Simulation summary

[revPBE+D3(BJ)] Bi₃SbTe₆, atomically thin sheet, +1.2% uniaxial strain along the shortest lattice vector: computed smallest direct gap = 1.132 eV
[HSE06@PBE] Ga₃InO₆ (#146), -0.75% axial strain in the [0001] direction: computed smallest direct gap = 3.932 eV; vs experimental value: In0.5Ga1.5O3 (alloy, monoclinic beta-Ga2O3 type (dominant), C2/m): band gap = 4.55 eV (film)